Relaxed structures from a DFT study of As on O's site in Sc2O3 (Ia-3)

They can include metastable forms and reference structures, such as a clean host or a free molecule. Learned potentials proposed many of the starting structures, and made any amorphous part.

A periodic cell (AsO95Sc64, charge +6, atomic moments summing to 0.9 μB), relaxed in r2SCAN:
160
Lattice="-9.8336 -9.8336 0 -9.8336 0 -9.8336 0 -9.8336 -9.8336" pbc="T T T"
O -11.238 -11.134 -18.721
O -13.837 -13.381 -18.375
O -16.055 -15.762 -18.083
Sc -12.655 -14.756 -17.221
Sc -11.972 -9.847 -17.242
Sc -14.754 -12.278 -16.882
Sc -9.886 -7.357 -16.878
O -13.484 -10.779 -16.163
O -15.711 -18.161 -16.089
O -13.956 -16.081 -15.994
O -16.022 -13.987 -16.027
O -10.795 -11.242 -16.043
O -8.435 -8.975 -15.876
Sc -16.044 -16.089 -15.829
O -18.185 -16.098 -15.712
O -13.307 -13.411 -15.723
O -11.183 -8.569 -15.69
Sc -12.301 -11.919 -14.753
Sc -9.974 -9.957 -14.759
Sc -12.269 -16.879 -14.74
Sc -17.227 -12.656 -14.724
As -7.604 -8.083 -14.576
Sc -14.444 -14.427 -14.439
O -8.471 -11.191 -13.871
O -13.422 -18.377 -13.824
O -15.968 -15.914 -13.835
O -11.259 -13.471 -13.804
O -13.357 -8.575 -13.829
O -10.765 -16.169 -13.467
O -13.809 -11.252 -13.462
O -6.357 -8.908 -13.532
O -10.793 -6.309 -13.526
O -8.563 -13.833 -13.354
O -15.72 -13.281 -13.393
O -13.386 -15.713 -13.289
O -18.393 -13.873 -13.347
O -11.123 -10.795 -13.337
O -8.846 -8.495 -13.336
Sc -9.868 -12.364 -12.65
Sc -14.695 -17.174 -12.636
Sc -7.683 -10.132 -12.43
Sc -11.881 -14.774 -12.254
Sc -16.87 -14.745 -12.261
Sc -2.81 -9.852 -12.294
Sc -12.643 -9.841 -12.308
Sc -11.999 -4.881 -12.315
Sc -4.903 -12.333 -11.961
Sc -9.993 -7.248 -12.026
Sc -9.825 -17.241 -11.945
Sc -14.755 -12.256 -11.892
O -13.458 -13.819 -11.257
O -6.198 -10.777 -11.295
O -11.134 -18.741 -11.221
O -8.546 -15.716 -11.209
O -16.036 -10.779 -11.211
O -10.986 -8.878 -11.249
O -8.531 -6.084 -11.238
O -10.753 -13.347 -11.112
O -18.729 -11.241 -11.102
O -8.894 -11.088 -11.148
O -13.749 -8.451 -11.13
O -4.003 -8.451 -11.144
O -5.846 -6.305 -11.138
O -10.789 -3.539 -11.124
O -11.224 -16.056 -10.764
O -16.165 -13.485 -10.755
O -13.319 -11.129 -10.786
O -3.539 -11.135 -10.786
O -11.262 -6.184 -10.82
O -6.318 -13.462 -10.749
Sc -9.869 -14.779 -9.865
Sc -14.725 -9.88 -9.877
Sc -4.91 -9.844 -9.853
Sc -12.239 -7.74 -9.867
Sc -7.388 -16.895 -9.831
Sc -14.713 -14.747 -9.85
Sc -4.926 -14.746 -9.835
Sc -12.317 -12.684 -9.841
Sc -17.223 -11.958 -9.83
Sc -7.368 -11.911 -9.848
Sc -9.999 -9.981 -9.752
Sc -2.47 -7.735 -9.846
Sc -9.859 -4.917 -9.823
Sc -12.302 -2.811 -9.833
Sc -7.277 -6.894 -9.723
O -8.491 -13.405 -8.981
O -6.445 -8.574 -9.012
O -11.282 -11.162 -8.869
O -16.079 -8.577 -8.924
O -13.333 -6.238 -8.907
O -3.53 -6.222 -8.903
O -8.472 -3.637 -8.909
O -13.814 -13.376 -8.56
O -5.882 -11.234 -8.569
O -10.735 -8.48 -8.561
O -8.908 -16.102 -8.527
O -15.682 -11.244 -8.549
O -8.597 -10.78 -8.465
O -13.385 -8.969 -8.499
O -3.667 -8.91 -8.46
O -0.944 -8.438 -8.531
O -8.896 -6.317 -8.548
O -11.138 -4.009 -8.453
O -11.127 -13.826 -8.441
O -6.187 -5.841 -8.425
O -8.55 -0.906 -8.383
Sc -14.598 -7.509 -7.91
Sc -9.888 -12.301 -7.708
Sc -4.909 -7.394 -7.715
Sc -9.846 -2.481 -7.737
Sc -7.841 -14.597 -7.559
Sc -16.804 -9.899 -7.428
Sc -7.071 -9.851 -7.373
Sc -7.758 -4.912 -7.353
Sc -2.816 -4.932 -7.389
Sc -11.927 -9.848 -7.324
Sc -9.829 -7.393 -7.017
Sc -4.915 -2.502 -7.034
O -13.463 -10.78 -6.331
O -8.565 -8.917 -6.303
O -11.177 -5.886 -6.306
O -1.259 -5.882 -6.339
O -6.215 -3.997 -6.321
O -8.889 -13.386 -6.236
O -10.779 -11.248 -6.195
O -5.881 -8.479 -6.245
O -3.981 -6.34 -6.222
O -8.915 -3.54 -6.214
O -6.33 -11.191 -5.888
O -8.462 -6.217 -5.858
O -3.529 -3.65 -5.864
O -6.299 -1.282 -5.859
O -11.243 -8.559 -5.846
Sc -14.681 -9.883 -4.978
Sc -7.364 -2.869 -4.952
Sc -9.861 -14.719 -4.923
Sc -12.294 -11.969 -4.917
Sc -9.829 -9.851 -4.891
Sc -4.946 -9.852 -4.924
Sc -7.384 -7.738 -4.911
Sc -2.506 -7.054 -4.945
Sc -9.848 -4.941 -4.923
Sc -4.931 -4.943 -4.915
O -8.447 -11.157 -3.966
O -6.319 -6.225 -3.955
O -1.39 -3.644 -3.995
O -4.004 -1.39 -3.654
O -8.89 -8.469 -3.619
O -5.87 -3.541 -3.629
O -11.136 -10.798 -3.517
O -6.202 -8.914 -3.528
O -3.636 -5.882 -3.541
Sc -9.843 -12.292 -2.787
Sc -4.926 -7.392 -2.798
Sc -7.723 -9.847 -2.454
Sc -7.04 -4.942 -2.449
O -3.653 -4.003 -1.382
O -5.859 -6.334 -1.229
O -8.438 -8.561 -0.914
Sc -0.013 -0.013 -0.009

A periodic cell (AsO95Sc64, charge +7), relaxed in r2SCAN:
160
Lattice="-9.8336 -9.8336 0 -9.8336 0 -9.8336 0 -9.8336 -9.8336" pbc="T T T"
O -11.232 -11.123 -18.73
O -13.833 -13.385 -18.374
O -16.057 -15.769 -18.132
Sc -11.99 -9.837 -17.285
Sc -12.657 -14.741 -17.224
Sc -14.754 -12.295 -16.865
Sc -9.875 -7.295 -16.903
O -13.475 -10.801 -16.169
O -15.868 -18.341 -15.98
O -14.043 -16.205 -15.977
O -16.053 -14.084 -15.99
O -10.81 -11.23 -16.037
O -8.514 -9.015 -15.946
O -18.229 -16.045 -15.804
O -11.238 -8.525 -15.755
O -13.325 -13.456 -15.709
Sc -16.279 -16.27 -15.632
As -7.219 -9.476 -14.897
Sc -19.619 -14.774 -14.756
Sc -9.862 -14.727 -14.756
Sc -10.163 -9.879 -14.822
Sc -12.245 -16.851 -14.738
Sc -17.224 -12.654 -14.738
Sc -12.338 -11.956 -14.742
Sc -14.528 -14.501 -14.497
O -8.311 -10.529 -13.909
O -13.339 -18.356 -13.762
O -16.014 -15.954 -13.761
O -11.267 -13.46 -13.783
O -13.342 -8.553 -13.837
O -10.75 -16.13 -13.473
O -13.794 -11.239 -13.465
O -6.349 -8.949 -13.497
O -10.653 -6.451 -13.497
O -18.365 -13.845 -13.372
O -15.696 -13.283 -13.405
O -13.402 -15.715 -13.293
O -8.546 -13.637 -13.35
O -11.099 -10.787 -13.334
Sc -14.688 -17.138 -12.587
Sc -9.929 -12.343 -12.556
Sc -12.653 -9.809 -12.307
Sc -11.944 -4.899 -12.289
Sc -11.918 -14.766 -12.248
Sc -16.87 -14.719 -12.244
Sc -2.757 -9.862 -12.242
Sc -9.813 -17.216 -11.965
Sc -7.613 -9.879 -11.997
Sc -14.737 -12.267 -11.904
Sc -4.863 -12.328 -11.942
Sc -9.907 -7.229 -11.813
O -8.545 -15.666 -11.263
O -11.094 -8.87 -11.269
O -11.118 -18.716 -11.239
O -13.46 -13.813 -11.231
O -8.841 -11.226 -11.177
O -16.026 -10.772 -11.211
O -6.123 -10.784 -11.201
O -8.55 -5.802 -11.175
O -10.782 -13.349 -11.108
O -18.72 -11.238 -11.129
O -3.988 -8.455 -11.125
O -13.789 -8.431 -11.138
O -5.861 -6.316 -11.112
O -10.782 -3.519 -11.117
O -8.44 -8.475 -10.905
O -11.216 -16.044 -10.776
O -16.138 -13.468 -10.75
O -6.278 -13.458 -10.765
O -13.319 -11.115 -10.787
O -3.498 -11.138 -10.783
O -11.235 -6.178 -10.754
Sc -7.392 -16.837 -9.88
Sc -9.864 -14.766 -9.859
Sc -17.229 -11.982 -9.893
Sc -14.685 -9.853 -9.917
Sc -12.256 -7.752 -9.861
Sc -4.92 -14.74 -9.84
Sc -12.293 -12.645 -9.83
Sc -7.335 -11.958 -9.805
Sc -9.842 -9.831 -9.832
Sc -4.867 -9.836 -9.784
Sc -2.455 -7.705 -9.838
Sc -7.363 -6.992 -9.789
Sc -9.832 -4.869 -9.793
Sc -4.905 -4.934 -9.835
Sc -12.29 -2.818 -9.829
O -8.475 -13.421 -8.98
O -16.065 -8.521 -8.98
O -11.2 -11.113 -8.941
O -6.325 -8.557 -8.923
O -13.333 -6.225 -8.903
O -3.523 -6.207 -8.898
O -8.46 -3.6 -8.869
O -8.913 -16.108 -8.581
O -13.804 -13.362 -8.56
O -10.732 -8.438 -8.571
O -0.921 -8.435 -8.553
O -15.69 -11.23 -8.537
O -5.846 -11.249 -8.538
O -8.537 -10.756 -8.487
O -13.408 -8.942 -8.473
O -8.899 -6.286 -8.526
O -8.57 -0.906 -8.464
O -11.118 -13.803 -8.449
O -3.63 -8.875 -8.443
O -6.206 -5.836 -8.416
O -11.143 -3.972 -8.408
Sc -14.594 -7.409 -7.891
Sc -9.845 -12.265 -7.75
Sc -16.843 -9.838 -7.743
Sc -4.931 -7.372 -7.712
Sc -9.85 -2.467 -7.739
Sc -7.819 -14.62 -7.525
Sc -11.865 -9.836 -7.409
Sc -7.035 -9.832 -7.37
Sc -7.73 -4.906 -7.372
Sc -2.786 -4.94 -7.394
Sc -4.829 -2.529 -7.1
Sc -9.824 -7.362 -7.014
O -13.428 -10.81 -6.383
O -8.555 -8.879 -6.315
O -1.264 -5.862 -6.323
O -11.185 -5.848 -6.288
O -6.212 -3.859 -6.299
O -8.887 -13.353 -6.242
O -10.757 -11.229 -6.223
O -5.864 -8.459 -6.21
O -3.98 -6.303 -6.207
O -8.895 -3.472 -6.182
O -6.308 -11.194 -5.879
O -11.259 -8.546 -5.863
O -3.504 -3.639 -5.885
O -8.459 -6.163 -5.839
O -6.436 -1.067 -5.738
Sc -14.35 -9.846 -4.956
Sc -12.193 -12.022 -4.939
Sc -9.815 -9.835 -4.907
Sc -4.936 -9.841 -4.929
Sc -7.375 -7.71 -4.916
Sc -2.487 -7.017 -4.926
Sc -4.891 -4.918 -4.915
Sc -7.363 -2.879 -4.922
O -8.434 -11.135 -3.981
O -6.305 -6.17 -3.976
O -1.36 -3.699 -3.992
O -3.942 -1.4 -3.674
O -8.884 -8.451 -3.631
O -5.855 -3.493 -3.637
O -11.114 -10.814 -3.531
O -6.192 -8.884 -3.526
O -3.592 -5.851 -3.54
Sc -9.813 -12.303 -2.803
Sc -4.922 -7.365 -2.821
Sc -7.709 -9.835 -2.473
Sc -7.021 -4.9 -2.452
O -3.623 -4.011 -1.389
O -5.856 -6.293 -1.273
O -8.43 -8.54 -0.928
Sc -9.861 -9.831 -0.051

A periodic cell (AsO47Sc32, charge +7), relaxed in r2SCAN with forces of up to 0.17 eV/Å left:
80
Lattice="0 0 -9.8336 0 9.8336 0 9.8336 0 0" pbc="T T T"
Sc 2.509 2.878 -9.814
Sc 0.018 4.908 -9.756
Sc 4.926 4.914 -9.831
Sc 2.519 7.662 -9.789
Sc 4.994 9.82 -9.797
Sc 7.311 2.187 -9.7
Sc 0.139 9.798 -9.628
O 3.589 1.333 -9.008
O 6.317 3.639 -8.868
O 1.37 6.222 -8.859
O 8.459 8.544 -8.942
O 8.872 1.348 -8.472
O 0.973 3.536 -8.518
O 5.872 6.29 -8.541
O 3.988 8.457 -8.5
O 6.209 0.944 -8.386
O 3.642 4.004 -8.417
O 8.512 5.786 -8.438
O 1.265 8.909 -8.185
Sc 9.721 7.223 -7.799
Sc 4.956 2.519 -7.716
Sc 3.014 0.15 -7.519
Sc 2.161 4.948 -7.385
Sc 7.663 9.719 -7.433
Sc 7.044 4.871 -7.337
Sc 4.967 7.294 -7.101
Sc 0.086 2.55 -7.036
O 1.43 1.092 -6.461
O 8.557 3.906 -6.261
O 3.693 5.848 -6.302
O 6.106 8.855 -6.309
O 4.063 1.397 -6.232
O 5.899 3.49 -6.171
O 8.861 8.432 -6.229
O 0.973 6.57 -6.142
Sc 0.947 9.061 -5.983
O 6.336 6.16 -5.875
O 1.426 3.74 -5.829
O 3.039 8.671 -5.682
O 8.691 1.174 -5.315
Sc 2.627 2.208 -5.065
Sc 7.286 7.645 -4.965
Sc 4.991 4.877 -4.89
Sc 9.826 5 -4.915
Sc 2.652 6.829 -4.916
Sc 4.842 9.814 -4.889
Sc 7.346 2.848 -4.838
O 0.927 0.004 -3.951
O 6.219 1.25 -4.018
O 3.552 3.656 -3.984
As 9.11 0.41 -3.867
O 8.423 6.209 -3.913
O 9.052 3.573 -3.625
O 4.081 6.255 -3.596
O 5.771 8.427 -3.638
O 3.489 1.031 -3.52
O 6.258 3.932 -3.497
O 1.338 6.061 -3.483
O 8.4 8.748 -3.486
Sc 4.901 2.486 -2.78
Sc 9.78 7.241 -2.621
Sc 6.753 9.785 -2.45
O 8.667 1.095 -2.369
Sc 7.706 4.907 -2.431
Sc 2.868 4.951 -2.431
Sc 2.257 0.07 -2.205
Sc 4.94 7.315 -2.074
Sc 0.065 2.777 -2.011
O 6.224 5.827 -1.373
O 5.959 1.398 -1.253
O 3.995 3.539 -1.285
O 1.352 4.126 -1.328
O 0.982 8.483 -1.255
O 3.687 8.889 -1.338
O 8.89 6.25 -1.223
O 1.299 1.372 -0.988
O 8.488 3.556 -0.889
O 3.547 6.218 -0.901
O 6.321 8.523 -0.924
Sc 7.34 6.987 0

A periodic cell (AsO95Sc64, charge +7), relaxed in r2SCAN with forces of up to 0.12 eV/Å left:
160
Lattice="-9.8336 -9.8336 0 -9.8336 0 -9.8336 0 -9.8336 -9.8336" pbc="T T T"
Sc -9.839 -9.799 -19.623
O -11.258 -11.15 -18.728
O -13.848 -13.34 -18.388
O -16.051 -15.659 -18.283
Sc -12.008 -9.94 -17.278
Sc -12.691 -14.732 -17.19
Sc -14.822 -12.287 -16.885
Sc -9.757 -7.298 -16.886
O -8.388 -8.749 -16.304
O -15.584 -18.277 -16.08
O -16.06 -13.792 -16.132
O -13.487 -10.791 -16.144
O -13.834 -16.118 -16.044
O -10.79 -11.242 -16.05
Sc -8.878 -10.622 -15.862
O -18.25 -15.998 -15.682
O -13.4 -13.467 -15.708
O -10.982 -8.646 -15.165
Sc -17.025 -17.469 -14.924
Sc -12.323 -16.867 -14.766
Sc -12.403 -12.018 -14.815
Sc -14.778 -14.728 -14.74
Sc -9.898 -14.742 -14.742
Sc -17.238 -12.605 -14.739
Sc -4.918 -9.833 -14.689
O -13.387 -8.562 -13.875
O -13.415 -18.391 -13.81
O -16.153 -16.013 -13.82
O -11.267 -13.463 -13.771
O -8.915 -9.794 -13.832
As -10.569 -9.411 -13.716
O -10.788 -16.132 -13.472
O -15.709 -13.34 -13.453
O -13.894 -11.244 -13.49
O -10.659 -6.286 -13.476
O -13.485 -15.702 -13.361
O -18.403 -13.795 -13.362
O -6.337 -8.804 -13.392
O -8.521 -13.634 -13.339
O -11.28 -10.911 -13.338
Sc -14.751 -17.177 -12.617
Sc -9.922 -12.455 -12.512
Sc -12 -14.816 -12.274
Sc -16.852 -14.694 -12.306
Sc -12.95 -9.887 -12.316
Sc -2.802 -9.824 -12.267
Sc -11.952 -4.845 -12.303
O -11.003 -8.758 -12.192
Sc -7.588 -9.758 -12.107
Sc -9.856 -17.214 -11.937
Sc -14.795 -12.33 -11.923
Sc -4.893 -12.301 -11.949
Sc -9.799 -7.033 -11.859
O -8.888 -11.177 -11.252
O -8.562 -15.665 -11.247
O -13.48 -13.816 -11.214
O -16.036 -10.76 -11.196
O -6.186 -10.778 -11.225
O -8.509 -5.713 -11.164
O -11.123 -18.743 -11.142
O -10.801 -13.398 -11.086
O -13.738 -8.428 -11.132
O -3.985 -8.431 -11.106
O -5.878 -6.292 -11.126
O -10.794 -3.521 -11.113
O -18.731 -11.218 -11.019
O -8.529 -8.448 -10.925
O -11.245 -16.06 -10.75
O -6.319 -13.452 -10.795
O -13.372 -11.129 -10.773
O -3.536 -11.122 -10.779
O -11.219 -6.224 -10.773
O -16.16 -13.441 -10.738
Sc -7.386 -16.818 -9.864
Sc -12.352 -2.818 -9.864
Sc -9.854 -14.781 -9.807
Sc -4.957 -14.707 -9.839
Sc -12.317 -12.659 -9.818
Sc -17.199 -11.954 -9.81
Sc -7.368 -11.981 -9.834
Sc -9.781 -9.88 -9.781
Sc -14.727 -9.832 -9.848
Sc -4.908 -9.833 -9.811
Sc -2.478 -7.73 -9.799
Sc -12.393 -7.62 -9.764
Sc -7.356 -6.981 -9.815
Sc -9.843 -4.875 -9.809
Sc -4.917 -4.94 -9.846
O -11.226 -11.095 -8.97
O -16.079 -8.484 -8.987
O -8.466 -13.445 -8.911
O -6.352 -8.542 -8.941
O -13.372 -6.162 -8.902
O -3.551 -6.218 -8.881
O -8.488 -3.615 -8.869
O -10.794 -8.425 -8.71
O -13.812 -13.371 -8.55
O -5.909 -11.226 -8.562
O -8.906 -6.295 -8.551
O -8.898 -16.133 -8.544
O -15.673 -11.194 -8.511
O -8.578 -10.747 -8.5
O -11.188 -4.033 -8.475
O -11.137 -13.812 -8.423
O -3.659 -8.918 -8.414
O -13.477 -8.848 -8.446
O -0.992 -8.482 -8.358
O -6.229 -5.844 -8.433
O -8.581 -0.938 -8.16
Sc -9.964 -2.598 -7.823
Sc -9.873 -12.296 -7.725
Sc -4.945 -7.38 -7.72
Sc -14.73 -7.291 -7.75
Sc -16.658 -9.691 -7.533
Sc -7.715 -14.691 -7.383
Sc -11.984 -9.822 -7.395
Sc -7.067 -9.801 -7.381
Sc -2.793 -4.962 -7.382
Sc -7.732 -4.927 -7.401
Sc -9.863 -7.349 -7.052
Sc -4.845 -2.526 -7.087
O -13.582 -10.772 -6.322
O -8.594 -8.851 -6.336
O -1.302 -5.959 -6.3
O -11.142 -5.808 -6.303
O -6.163 -3.99 -6.338
O -8.911 -13.317 -6.219
O -10.838 -11.205 -6.237
O -5.912 -8.423 -6.223
O -3.964 -6.35 -6.191
O -8.887 -3.292 -6.155
O -6.366 -11.096 -5.887
O -11.271 -8.524 -5.932
O -8.473 -6.121 -5.854
O -3.501 -3.65 -5.879
O -6.796 -1.181 -5.665
Sc -5.003 -9.819 -4.968
Sc -9.828 -14.686 -4.942
Sc -12.306 -11.931 -4.92
Sc -9.858 -9.818 -4.922
Sc -7.424 -7.7 -4.916
Sc -2.504 -6.963 -4.862
Sc -4.861 -4.959 -4.925
Sc -7.209 -3.03 -4.943
O -6.314 -6.188 -3.993
O -1.413 -3.611 -3.977
O -8.466 -11.096 -3.94
O -8.917 -8.432 -3.621
O -5.777 -3.578 -3.628
O -4.011 -1.38 -3.631
O -11.143 -10.754 -3.53
O -6.22 -8.877 -3.513
O -3.592 -5.871 -3.524
Sc -9.842 -12.258 -2.782
Sc -4.962 -7.354 -2.828
Sc -7.74 -9.816 -2.435
Sc -7.019 -4.926 -2.442
O -3.639 -3.987 -1.408
O -5.854 -6.298 -1.305
O -8.465 -8.528 -0.892

A periodic cell (AsO47Sc32, charge +7), relaxed in r2SCAN with forces of up to 0.20 eV/Å left:
80
Lattice="0 0 -9.8336 0 9.8336 0 9.8336 0 0" pbc="T T T"
Sc 7.388 2.08 -9.753
Sc 4.96 4.955 -9.758
Sc 9.745 4.972 -9.771
Sc 2.48 7.714 -9.755
Sc 9.74 9.695 -9.78
Sc 4.954 9.784 -9.8
Sc 2.428 2.74 -9.485
O 1.365 6.192 -8.95
O 3.454 1.212 -8.853
O 6.309 3.606 -8.894
O 8.423 8.505 -8.913
O 8.949 1.342 -8.558
O 0.861 3.53 -8.575
O 5.838 6.278 -8.546
O 3.973 8.436 -8.525
O 6.205 0.923 -8.442
O 3.614 3.931 -8.439
O 8.524 5.827 -8.448
O 1.266 8.889 -8.405
Sc 4.976 2.44 -7.733
Sc 9.812 7.335 -7.744
Sc 7.015 4.895 -7.372
Sc 2.094 4.988 -7.396
Sc 7.698 9.801 -7.411
Sc 2.789 9.754 -7.345
Sc 9.776 2.457 -7.015
Sc 4.903 7.353 -7.05
O 8.521 3.959 -6.31
O 3.612 5.848 -6.312
O 8.844 8.375 -6.251
O 6.206 8.853 -6.339
O 1.302 0.991 -6.154
O 4.053 1.354 -6.213
O 5.787 3.533 -6.189
O 0.919 6.314 -6.236
O 8.408 1.248 -5.893
O 1.4 3.674 -5.934
O 6.288 6.189 -5.865
O 3.543 8.549 -5.827
Sc 2.592 2.241 -5.282
Sc 9.721 9.68 -5.089
Sc 7.361 2.78 -5.001
Sc 9.801 4.944 -4.959
Sc 4.969 5.019 -4.959
Sc 2.42 7.063 -5.006
Sc 5.029 9.737 -5.025
Sc 7.351 7.678 -4.929
O 6.279 1.244 -3.98
O 8.406 6.184 -3.982
O 1.355 8.642 -4.045
O 8.929 3.406 -3.69
O 3.089 3.699 -3.698
O 6.194 3.987 -3.55
O 1.195 6.015 -3.556
O 3.935 6.359 -3.65
O 5.857 8.42 -3.639
O 8.535 8.925 -3.583
O 3.294 1.317 -3.368
Sc 5.273 2.428 -2.759
Sc 9.727 7.42 -2.804
Sc 7.707 4.964 -2.477
Sc 2.66 5.398 -2.452
Sc 2.237 9.459 -2.475
As 2.572 2.648 -2.369
Sc 7.044 9.755 -2.45
Sc 9.513 2.483 -2.071
Sc 5.011 7.342 -2.105
O 1.389 3.818 -1.672
O 1.558 1.419 -1.559
O 8.586 0.875 -1.375
O 6.197 5.783 -1.382
O 3.714 8.831 -1.398
O 5.949 1.367 -1.266
O 3.824 3.12 -1.279
O 8.885 6.309 -1.296
O 0.987 8.439 -1.277
O 8.418 3.638 -0.948
O 3.561 6.191 -0.869
O 6.33 8.513 -0.94
Sc 7.355 6.994 -0.001

A periodic cell (AsO47Sc32, charge +7), relaxed in HSE06:
80
Lattice="0 0 -9.8336 0 9.8336 0 9.8336 0 0" pbc="T T T"
Sc 7.397 2.088 -9.832
Sc 4.926 4.939 -9.821
Sc 9.722 4.895 -9.797
Sc 7.312 7.009 -9.794
Sc 2.414 7.775 -9.822
Sc 9.635 9.693 -9.711
Sc 2.53 2.927 -9.631
O 3.465 1.277 -8.935
O 6.28 3.566 -8.853
O 1.264 6.301 -8.949
O 8.36 8.511 -8.809
O 6.224 0.86 -8.477
O 8.92 1.372 -8.489
O 5.812 6.268 -8.516
O 3.917 8.444 -8.533
O 0.925 3.625 -8.405
O 8.496 5.836 -8.405
O 1.212 8.947 -8.363
O 3.593 3.939 -8.205
Sc 5.049 2.295 -7.874
Sc 9.728 7.374 -7.661
Sc 1.946 5.16 -7.552
Sc 7.008 4.909 -7.371
Sc 2.763 9.765 -7.357
Sc 7.696 9.831 -7.302
Sc 9.771 2.447 -6.962
Sc 4.916 7.4 -7.045
O 8.516 3.92 -6.264
O 6.166 8.919 -6.295
O 3.776 1.615 -6.167
O 3.635 5.696 -6.151
O 0.905 6.213 -6.188
O 5.679 3.598 -6.119
Sc 3.649 3.672 -6.052
O 8.872 8.454 -6.146
O 1.407 0.865 -5.93
O 6.375 6.284 -5.883
O 3.507 8.479 -5.855
O 8.447 1.27 -5.792
O 1.532 3.323 -5.661
Sc 7.31 2.759 -4.88
Sc 2.422 6.939 -4.864
Sc 7.384 7.758 -4.876
Sc 4.933 9.728 -4.902
Sc 9.737 4.921 -4.834
Sc 9.716 9.742 -4.848
As 2.292 1.879 -4.718
Sc 5.273 5.301 -4.621
O 3.335 3.324 -4.002
O 1.331 8.44 -3.961
O 6.21 1.257 -3.947
O 8.377 6.186 -3.929
O 3.435 0.865 -3.739
O 8.791 3.516 -3.615
O 5.806 8.383 -3.617
O 1.062 1.459 -3.477
O 1.221 5.78 -3.451
O 3.908 6.229 -3.514
O 8.517 8.87 -3.461
O 6.144 3.95 -3.442
Sc 4.922 2.428 -2.741
Sc 9.761 7.325 -2.734
Sc 2.122 9.568 -2.574
Sc 7.671 4.936 -2.375
Sc 7.005 9.808 -2.424
Sc 2.707 4.87 -2.338
Sc 9.658 2.563 -2.149
Sc 4.877 7.361 -2.035
O 8.639 0.961 -1.357
O 6.151 5.849 -1.355
O 3.599 8.898 -1.42
O 5.865 1.369 -1.276
O 1.256 3.715 -1.265
O 0.916 8.613 -1.257
O 3.938 3.518 -1.214
O 8.854 6.299 -1.234
O 8.379 3.642 -0.925
O 3.444 6.181 -0.859
O 6.28 8.527 -0.932
Sc 4.912 9.781 -0.026

A periodic cell (AsO47Sc32, charge +6, net moment 1 μB), relaxed in HSE06 with forces of up to 0.23 eV/Å left:
80
Lattice="0 0 -9.8336 0 9.8336 0 9.8336 0 0" pbc="T T T"
Sc 7.391 2.093 -9.829
Sc 4.923 4.946 -9.807
Sc 9.747 4.902 -9.795
Sc 7.316 7.001 -9.788
Sc 2.424 7.746 -9.794
Sc 9.628 9.682 -9.704
Sc 2.542 2.943 -9.647
O 3.443 1.266 -8.984
O 6.299 3.592 -8.861
O 1.286 6.268 -8.921
O 8.358 8.504 -8.811
O 6.224 0.87 -8.479
O 8.908 1.364 -8.492
O 0.897 3.583 -8.471
O 5.811 6.28 -8.501
O 3.93 8.439 -8.523
O 8.495 5.829 -8.406
O 1.22 8.941 -8.371
O 3.588 3.917 -8.202
Sc 5.039 2.328 -7.871
Sc 9.743 7.36 -7.669
Sc 1.94 5.084 -7.482
Sc 2.805 9.764 -7.38
Sc 6.977 4.911 -7.349
Sc 7.679 9.819 -7.312
Sc 9.745 2.48 -6.986
Sc 4.892 7.362 -7.011
O 3.911 1.481 -6.268
O 8.486 3.929 -6.278
O 6.156 8.89 -6.296
O 0.891 6.271 -6.19
O 8.826 8.422 -6.153
O 5.672 3.562 -6.135
O 3.592 5.648 -6.142
O 1.358 0.828 -5.972
Sc 3.568 3.525 -5.909
O 3.499 8.481 -5.851
O 8.437 1.264 -5.804
O 1.441 3.551 -5.832
O 6.311 6.249 -5.84
Sc 7.309 2.776 -4.895
Sc 9.766 4.926 -4.868
Sc 2.423 6.945 -4.879
Sc 7.336 7.725 -4.867
Sc 9.653 9.694 -4.854
Sc 4.932 9.776 -4.944
As 2.17 1.707 -4.68
Sc 5.163 5.223 -4.575
O 6.202 1.286 -3.955
O 1.313 8.438 -3.973
O 3.669 3.73 -3.932
O 8.399 6.192 -3.929
O 3.421 0.889 -3.686
O 8.847 3.511 -3.642
O 5.811 8.447 -3.603
O 1.236 5.782 -3.462
O 3.909 6.371 -3.507
O 8.495 8.85 -3.454
O 0.955 1.309 -3.448
O 6.25 3.959 -3.434
Sc 4.957 2.507 -2.743
Sc 9.764 7.309 -2.746
Sc 2.121 9.504 -2.548
Sc 2.757 4.905 -2.363
Sc 7.705 4.946 -2.384
Sc 6.994 9.826 -2.429
Sc 9.65 2.568 -2.148
Sc 4.901 7.387 -2.028
O 6.166 5.851 -1.353
O 3.606 8.892 -1.39
O 8.64 0.961 -1.345
O 5.87 1.385 -1.277
O 1.282 3.704 -1.318
O 3.965 3.533 -1.199
O 8.869 6.309 -1.229
O 0.917 8.582 -1.243
O 8.396 3.642 -0.927
O 3.471 6.194 -0.852
O 6.295 8.543 -0.921
Sc 4.919 9.8 -0.018
